1. orthorhombic AlBN₂ in Pmm2, under 4 GPa: r2SCAN+rVV10 (remark: doubtful) me* 0.64 m₀
2. WRu2Pt in Amm2, -3% biaxial strain in the (001) plane: hybrid DFT (HSE06) calculated bandgap 0.0 eV
3. 1T-NbSe₂: r2SCAN+D3(BJ) density of states N(E) averaged over approximately EF ± 0.2 eV 0.594 states/eV per atom, average electron speed at the Fermi level 4.593 10⁵ m/s
4. perovskite KUO₃: DFT (PBEsol) maximum spin magnetic moment on a single atom 0.841 μB [measured: ordered moment 0.2 μB (for U, roughly, at a low temperature, by neutron diffraction, on a powder)]